{"compound": "tetragonal Tl2MnSnTe4", "space_group": "No. 121", "method": "r2SCAN with the gap of HSE06, with independent particles", "extinction coefficient κ of the film at a wavelength of 365 nm": 1.83, "film RI at 365 nm": 3.48}
{"compound": "Ta6MoFe", "space_group": "I4/mmm", "method": "revTPSS", "ΔE_f [eV per atom]": -0.09}
{"compound": "monoclinic SnSe3", "space_group": "No. 11", "system": "(10-2)-oriented surface", "method": "r2SCAN+rVV10", "surface energy σ [J m-2]": 0.29}
{"compound": "orthorhombic Zn2VN3", "space_group": "No. 36", "method": "an optimally tuned hybrid with spin-orbit coupling", "theoretical electronic band gap [eV]": 2.17, "experiment": "Zn2VN3 (alloy, P63mc): band gap = 2.15 eV (film, optical transmittance edge)"}
{"compound": "hexagonal Y2CTe", "space_group": "No. 194", "method": "Boltzmann equation in r2SCAN", "r2SCAN average phonon linewidth-to-frequency ratio at 300 K [%]": 2.4}
{"compound": "tetragonal Ba5SbI4", "space_group": "No. 87", "method": "r2SCAN+rVV10, from the Fermi surface", "average plasma frequency ω_p [eV]": 3.55}
{"compound": "five-layer Aurivillius Sr2Bi4Ti5O18", "space_group": "No. 41", "method": "HSE", "theoretical electronic band gap [eV]": 3.83}
{"compound": "Ti2SnO6", "space_group": "P42/mnm", "method": "r2SCANh", "remark": "without LO-TO splitting", "highest-frequency Γ mode without LO–TO splitting [cm⁻¹]": 811}
{"compound": "tetragonal Sr2MnSbO6", "space_group": "No. 87", "system": "temperature: 300", "method": "HSE", "remark": "without scattering by spins", "κ_L along the highest-κ_L direction (BTE, HSE06, 300 K) [W/m-K]": 3.97, "mean phonon thermal conductivity κ_ph at 300 K for isotopically pure material (Boltzmann transport, HSE06) [W/m-K]": 3.73, "κ_L along a at 300 K (HSE06, BTE) [W/m-K]": 3.97, "HSE06 phonon thermal conductivity in the b direction at 300 K from Boltzmann transport theory [W/m-K]": 3.97, "HSE06 κ_ph(300 K) along the crystallographic c axis from the Peierls–Boltzmann equation [W/m-K]": 3.23}
{"compound": "cubic Ba6ZrO8", "space_group": "No. 225", "method": "r2SCAN, harmonic", "softest optical mode frequency at the Γ point (r2SCAN, negative for an unstable mode) [cm⁻¹]": 26, "max. phonon frequency at q = 0 (r2SCAN, without NAC) [cm⁻¹]": 544, "lowest r2SCAN phonon frequency at zone-boundary points q = G/2 (negative if imaginary) [cm⁻¹]": 34, "r²SCAN minimum phonon frequency (negative if imaginary, otherwise set to 0) [cm⁻¹]": 0, "r²SCAN maximum phonon frequency ω_max [cm⁻¹]": 544, "mean phonon wavenumber at the r²SCAN level [cm⁻¹]": 211}
{"compound": "GdScO3", "space_group": "Pnma", "method": "HSE", "remark": "without LO-TO splitting", "highest-frequency Γ mode without LO–TO splitting [cm⁻¹]": 669, "experiment": "highest zone-centre phonon = 669 cm⁻¹ (single crystal, polarized Raman scattering at room temperature)"}
{"compound": "tetragonal Sc3Rh4Al", "space_group": "No. 123", "method": "r²SCAN", "V/N [Å³/atom]": 15.7}